First-principles data

According to r2SCAN, Zr5C2N3 [C2/m] (+5.4% shear strain between [010] and [100]) has a DOS near EF (about ±0.2 eV) of 0.235 states/eV per atom, an E(ε) − E(0) of 22.39 meV/atom and a shear stress of 10.64 GPa.
According to GFN1-xTB (tight binding), Al3PAs2 [P3m1] (on the lattice of Ga3PAs2) (remark: without LO-TO splitting) has a maximum zone-center phonon frequency (no LO-TO splitting) of 356 cm^-1.
According to r2SCAN, the strontium hafnium tin oxide Sr₂HfSnO₆ [Fm3̄m] has a formation energy of -3.1 eV/atom.
According to PET-MAD-S 1.6 (machine-learned potential), the gallium aluminum nitride Ga₂AlN₃ [P3m1] ((0001) in-plane biaxial strain of +1%) (remark: without LO-TO splitting) has a maximum zone-center phonon frequency (no LO-TO splitting) of 756 cm^-1.
According to PBE+U, SnZnO2 [R-3m] (at 12 GPa) has a DOS near EF (about ±0.2 eV) of 0.128 states/eV per atom.
At the PBEsol level, BCT-zinc monoxide shows an E − EZB of 24.65 meV/atom.
At the PBEsol+U level, BaZnOS (barium zinc oxysulfide) [Cmcm] (ε_[100] = -3%, uniaxial) shows an average volume per atom of 19 Å^3/atom. In the lab, unstrained BaZnOS (Cmcm) shows a volume of 19.47 Å³/atom (240 K, diffraction).
At the LDA level, TlSe-type In₀.₅Ga₀.₅Se (+1.5% (110) biaxial strain, out-of-plane dimension fixed) shows a theoretical bandgap of 0.0 eV.
At the PBEsol level, the strontium zirconium lead oxide Sr₂ZrPbO₆ [Fm3̄m] (at the lattice parameters of Ba₂ZrPbO₆) shows an effective mass of electrons of 0.38 mₑ.
At the PBEsol level, Al3GaTe4 [I422] (at 3 GPa) shows an average volume per atom of 24 Å^3/atom.
According to r2SCAN, the titanium tungsten chromium carbide TiWCr₂C₂ [P4mm] (remark: doubtful: it includes the strain energy of another functional's geometry) has a formation energy of -0.3 eV/atom.
According to PBE, AgIn4AuSn4 [C2] (+2.4% biaxial strain in the (010) plane) has a theoretical bandgap of 0.0 eV.
According to PBE, the sodium silver lithium sulfide NaAg₃Li₄S₄ [P4̄3m] ((001) in-plane biaxial strain of +2%) has an E(ε) − E(0) of 3.255 meV/atom and an average in-plane stress (tensile positive) of 1.486 GPa.
According to PBEsol, L12 Pt₃Ag [Pm3̄m] has an average volume per atom of 15 Å^3/atom. When it is measured, the volume is 14.83 Å³/atom (diffraction).
According to PBE, the silver aluminum sulfide AgAl₅S₈ [F4̄3m] has a density of 3.135 g/cm³, an average nearest-neighbor distance of 2.362 Å, a lattice constant a of 10.19 Å and an average S-site bond length (4 nearest neighbors) of 2.433 Å. Experiment gives Ag0.5Al2.5S4 (alloy, spinel, Fd-3m) a density of 3.26 g/cm³ (X-ray density).
At the PBE level, CSi₉ [I4̄] shows a directional harmonic mean hole mass ⟨1/mh*⟩⁻¹ of 0.329 mₑ, a VRH shear modulus G of 73.45 GPa, a Young's modulus (Voigt–Reuss–Hill average) of 178.2 GPa, a second-order elastic constant C11 of 187.1 GPa and a second-order elastic constant C12 of 54.05 GPa.